| compound | space group | case | functional | remark | result | experimental value |
|---|---|---|---|---|---|---|
| TaNbN2 | Pc | - | GGA-PBE | - | hole mass (harmonic mean over directions) 0.178 m_e; shear modulus (Hill average) 242.2 GPa; Young's modulus (Hill average) 582.0 GPa; highest zone-centre vibration of the computed cell 579.8 cm⁻¹; energy of mixing from NbN and TaN in the I41md structure -3.358 meV/atom; Poisson's ratio (Hill average) 0.201 | - |
| ScVSi4 | F222 | (110) surface, 8.4 Å film | vdW-DF-C09 | - | work function 3.6 eV | - |
| HfZr2S6 | C2/m | atomically thin sheet, 2 layers | PBE+D3(BJ) | - | ionization energy 6.4 eV | - |
| Ba4Mg2In2SiGe3 | Fmm2 | - | GGA-PBEsol | - | density of states within about 0.4 eV of the Fermi level 0.482 states/eV per atom; energy of mixing from Ba2MgInGe2 and Ba2MgInSi2 in the Pmm2 structure 1.315 meV/atom | - |
| LuGaO3 | C2/m | - | HSE | - | calculated smallest direct gap 4.702 eV | - |
| Hf2GeSiO8 | I-4 | Si(Hf)^× (site 2 of 2), 24-atom cell, from the pure elements | revPBE | doubtful: it includes the strain energy of another functional's geometry | formation energy 6.7 eV | - |
| ZnSiN2 (zinc silicon nitride) | P3m1 | O(N) (next to 3 Si and 1 Zn), 1 in 18 | revPBE | doubtful | net spin moment of the cell 0.333 μB; largest spin moment on one atom 0.025 μB | - |
| GaPO4 (gallium phosphate) | I-4 | (100) face, 4.9 Å film | PBE0@PBE | - | calculated smallest direct gap 5.722 eV | bulk GaPO4 (P3121): band gap = 7.1 eV |
| Al6As4BiSb | C222 | - | GGA-PBEsol | - | volume 25 Å³ per atom | - |
| GaAl4As5 | I-4 | (100) face, 9.0 Å film | GGA-PBEsol | - | ionization energy 4.9 eV | - |
| TiPtSe2Te2 | P3m1 | atomically thin sheet, 1 layer | GGA-PBE | doubtful: it includes the strain energy of another functional's geometry | formation energy -0.6 eV per atom | - |
| InGaSe2 | R3m | - | DFT-LDA | - | bulk modulus 30 GPa | - |
| SnSi4C5 | P3m1 | P(C) (site 3 of 5), 1 in 15 | MACE-MPA-0 (machine-learned potential) | - | substitution energy 1.5 eV | - |
| In2NP | P3m1 | - | GGA-PBE | - | volume 21 Å³ per atom | - |
| CoIrSi2 | Pmn21 | - | MACE-MPA-0 (machine-learned potential) | doubtful: it relaxed to a cell whose proportions differ from the given one's by over 8% | volume 13 Å³ per atom | - |
| beta-silicon nitride | P63/m | S(N) (site 1 of 2), 1 in 16 | WC | doubtful | net spin moment of the cell 0.150 μB; largest spin moment on one atom 0.010 μB | - |
| In2TeS | Pmn21 | - | GGA-PBEsol | - | lattice constant a 4.177 Å; lattice constant b 11.11 Å; lattice constant c 4.633 Å; density 6.016 g/cm³; mean distance to the nearest neighbour 2.667 Å; shortest distance between two atoms 2.509 Å | - |
| Nb2Rh5Cu2Al5 | P4mm | Sn(Al) (site 4 of 5), 20% Sn | GGA-PBEsol | doubtful: the average over energy may be far from the value at the Fermi level itself, and can even change the other way | density of states within about 0.4 eV of the Fermi level 0.461 states/eV per atom | - |
| CoNiSi4 | R-3m | Co(Si)^× (4-fold site), 24-atom cell | DFT-LDA | - | density of states within about 0.4 eV of the Fermi level 0.402 states/eV per atom; spin polarisation near the Fermi level -8.79 %; net spin moment of the cell 1.411 μB; largest spin moment on one atom 0.962 μB | - |
| GaTeCl | Pnnm | sheet, 2 layers | DFT-LDA | - | ionization energy 6.7 eV | - |
| Pt4GeSi | C2/m | Zn(Si), 1 in 4 | PET-OMat-S (machine-learned potential) | - | substitution energy 0.9 eV | - |
| Bi3SbTe6 | Cm | atomically thin sheet, 1 layer | PBE+D3(BJ) | - | formation energy -0.1 eV per atom | - |
| Na3BSeS2 | C2/c | - | DFT-LDA | - | formation energy -0.9 eV per atom | - |
| Ge3N4 (germanium nitride) | I-43d | V(Ge)^×, 28-atom cell | PBE0@PBE | doubtful | calculated widest gap near the Fermi level 1.887 eV | - |